Computed values

According to DFT-r2SCAN, copper iridium germanide (Cu3Ir4Ge2) (P-3m1, no. 164) (remark: without LO-TO splitting) has a top zone-centre optical mode of 250 1/cm.
According to PET-OMAD-S (machine-learned potential), GaAl3As3Sb (R3m, no. 160) (remark: without LO-TO splitting) has a top zone-centre optical mode of 363 1/cm.
According to HSEsol, potassium beryllium arsenide (KBeAs) (P-6m2, no. 187) (using the KBeP cell parameters) (remark: without LO-TO splitting) has a top zone-centre optical mode of 653 1/cm.
At the DFT-r2SCAN level, yttrium gold silicide (YAuSi) (P-6m2, no. 187) (remark: doubtful: it relaxed to a cell whose proportions differ from the given one's by over 8%; without LO-TO splitting) shows a top zone-centre optical mode of 326 1/cm.
At the DFT-r2SCAN level, Ga4N3P (Pm, no. 6) (remark: without LO-TO splitting) shows a top zone-centre optical mode of 634 1/cm.
According to HSE06+D3, rhombohedral Bi2Te3 (R-3m) (remark: without LO-TO splitting) has a top zone-centre optical mode of 148 1/cm. Experimentally, it has a highest zone-centre phonon of 133 cm⁻¹ (rhombohedral, 300 K, Raman).
According to DFT (LDA), potassium silver fluoride (KAgF6) (R-3m, no. 166) (remark: without LO-TO splitting) has a top zone-centre optical mode of 641 1/cm.
At the DFT-r2SCAN level, Ta2Nb2AsN3 (Pmm2, no. 25) (-0.8% (001) biaxial strain) (remark: without LO-TO splitting) shows a top zone-centre optical mode of 549 1/cm.
According to SOGGA, plattnerite (plumbic oxide) (uniaxial [100] strain of +0.75%) (remark: without LO-TO splitting) has a top zone-centre optical mode of 619 1/cm. Experiment gives unstrained PbO2 (P42/mnm) a highest zone-centre phonon of 653 cm⁻¹ (Raman).
At the DFT-HSE06 level, titanium nickel nitride (Ti3NiN) (Cmcm, no. 63) (using the Zr3NiN cell parameters) (remark: without LO-TO splitting) shows a top zone-centre optical mode of 401 1/cm.
According to DFT-r2SCAN, BaAuSn3 (I4mm) (remark: without LO-TO splitting) has a top zone-centre optical mode of 161 1/cm.
According to rev-vdW-DF2, antifluorite dilithium telluride (-1% (001) biaxial strain) (remark: without LO-TO splitting) has a top zone-centre optical mode of 322 1/cm.